## B2 ScAl (Pm-3m), +1.5% biaxial strain in the (111) plane
DFT (PBE) results
remark: without LO-TO splitting
highest phonon wavenumber at q = 0 (without LO–TO splitting): 280 cm-1

## ZrNbSe4 (P-3m1)
GFN1-xTB (tight binding) results
remark: doubtful: it relaxed to a cell whose proportions differ from the given one's by over 8%; without LO-TO splitting
highest phonon wavenumber at q = 0 (without LO–TO splitting): 241 cm-1

## tetragonal WSi2 (I4/mmm)
DFT (PBE) results
remark: without LO-TO splitting
highest phonon wavenumber at q = 0 (without LO–TO splitting): 434 cm-1
measured: WSi2 (I4/mmm): highest zone-centre phonon 450 cm⁻¹ (film, Raman scattering)

## Pb2TeS5 (C2/c)
MACE-MPA-0 (machine-learned potential) results
remark: without LO-TO splitting
highest phonon wavenumber at q = 0 (without LO–TO splitting): 256 cm-1